crystal; space group; case; method; atomic volume [Å3/atom]; experiment
NaTlZn₂F₆; #25; -; SevenNet-0 (machine-learned potential); 14.2; -
Ruddlesden–Popper Li₂SrNb₂O₇; #139; -; DFT-PBE; 12.3; volume 11.76 Å³/atom (diffraction)
ordered Ge₀.₅Si₂.₅N₄; #82; under biaxial strain of +4.5% in the (100) plane; PET-OMat-S (machine-learned potential); 10.5; -
BaZnAsF; #129; -; PBEsol+D3(BJ); 20.1; -